Simulation summary

At the SCAN level, Mn3 N3 O1 Sb1 (space group R3m) shows a magnetization M of 0.0 Bohr magnetons per atom. According to r2SCAN+rVV10, Mg1 Rb2 S3 (space group P-1) (NM calculation) has a cell volume per atom of 29 A^3/atom. At the r²SCAN level, a Sn1 Ti3(210) slab (space group Fm-3m) shows a specific surface energy of 1.7 J/m². At the r2SCAN+rVV10 level, B2 O6 S1 (space group P21/c) shows a shear modulus μ of 20 GPa and an E of 46 GPa. According to DD-r2SCANH, K2 Mg1 O4 Ti1 (space group Pca21) has a difference between the lowest direct and fundamental band gaps (E_dir − E_g) in DD-r2SCANH of 0.00 eV. At the HSE level, B2TeO6 (space group R-3) shows a calculated bandgap energy of 5.2 eV. According to RPBE, an In1 Ir1 La1(210) slab (space group Pnma) has a DFT (RPBE) adsorption energy for C* of 2.84 eV. According to r²SCAN, gadolinia (space group R-3m) has an energy of the lowest non-ferromagnetic order relative to the ferromagnetic state of -4.7 meV per magnetic atom. According to r²SCAN, La1 Pd1 Sc1 (space group Amm2) has a crystallographic density D_x of 6.41 g/cm3, an E_compound − E_competing phases of 96 meV/atom, a cohesive energy of 4.55 eV atom⁻¹ and a total DOS at the Fermi energy of 0.75 per eV per atom. According to r²SCAN, Bi2 O2 Sr5 (space group P4/mmm) has a calculated smallest valence-to-conduction band separation at the same k-point of 0.99 eV. According to r²SCAN, the (001) surface of Mg5RhPd5Bi (space group Pmmm) (remark: on (001), next to Pd) has a dissociative adsorption barrier of gas-phase H2S (r2SCAN) of 0.07 eV, a dissociation barrier of adsorbed H2S (r2SCAN) of 0.29 eV and an E_TS(H2S dissociation, r²SCAN) of 0.07 eV. According to r²SCAN, ordered TiGe0.25Si0.75 (space group P21/m) has a cell volume per atom of 15 A^3/atom. According to r²SCAN, K2V2O5 (space group Pbam) (remark: the magnetic order is undecided) has a magnetization M of 0.2 Bohr magnetons per atom. At the r2SCAN+rVV10 level, Ba2N (space group P-3m1) shows a cell volume per atom of 34 A^3/atom. Measurements on Ba2N (R-3m) find a volume of 35.03 Å³/atom (293 K, diffraction). At the r²SCAN level, Ba2 Gd5 Sb3 Te4 (space group R-3m) shows a shear modulus μ of 30 GPa and an E of 76 GPa. According to HSE, In2 O7 Zn4 (space group P63/mmc) has a calculated bandgap energy of 2.3 eV. At the HSE level, Hf1 O4 Th1 (space group C2/c) shows a calculated bandgap energy of 6.5 eV. At the r2SCAN+rVV10 level, a Cs1 Ga1 Te2(001) slab (space group C2/c) shows an IP of 4.4 eV. At the r²SCAN level, LaPdGe (space group I41md) shows a formation energy per atom of -1.0 eV atom⁻¹. According to r2SCAN+rVV10, Ag1 In1 Mg2 S4 (space group I-42m) has a cell volume per atom of 23 A^3/atom. According to r²SCAN, As1 F1 Rh1 Sr1 (space group P4/nmm) has a cell volume per atom of 18 A^3/atom. According to r2SCAN+rVV10, Li2 Nb1 O4 Ta1 (space group Pmma) has a calculated smallest valence-to-conduction band separation at the same k-point of 1.95 eV. According to r2SCAN+rVV10, the (001) surface of Cs2Mg3S4 (space group Ibam) has a specific surface energy of 0.4 J/m². At the r²SCAN level, a dilute Mn impurity in tantalum digermanide (space group P6222) shows an enthalpy of solution of Mn substituting for Ta of 0.66 eV, a solution energy of Mn on the Ta site at saturation of 1.00 eV, a volume change per Mn atom substituting for Ta of -0.8 Å3 and a solute–vacancy binding energy of Mn substituting for Ta of 0.30 eV. According to r2SCAN+rVV10, Br6 Li2 Pa1 (space group Pnnm) has a K_0 of 22 GPa. According to r2SCAN+rVV10, Sr7Mg5Cd12As16 (space group P-3m1) has a formation energy per atom of -0.8 eV atom⁻¹. At the r²SCAN level, Al1 Fe3 Sb3 Ti3 (space group Imm2) shows a crystallographic density D_x of 7.31 g/cm3, an E_compound − E_competing phases of 182 meV/atom and a cohesive energy of 4.16 eV atom⁻¹. According to r2SCAN+rVV10, the (010) surface of TaVO4 (space group P2/c) has a specific surface energy of 1.5 J/m². According to r2SCAN+rVV10, gadolinium tantalate (space group P2/c) has a cell volume per atom of 12 A^3/atom. Measurements on it find a volume of 12.61 Å³/atom (diffraction). According to r²SCAN, As8 Sc7 Ti1 (space group Fm-3m) has a crystallographic density D_x of 4.99 g/cm3, an E_compound − E_competing phases of 15 meV/atom, a cohesive energy of 5.00 eV atom⁻¹ and a total DOS at the Fermi energy of 0.20 per eV per atom. At the r²SCAN level, the (001) surface of Al2ZrSn4O13 (space group P2/m) (remark: may be polar) shows a specific surface energy of 1.2 J/m². According to r2SCAN+rVV10, HgAsP (space group R3m) has a K_0 of 30 GPa.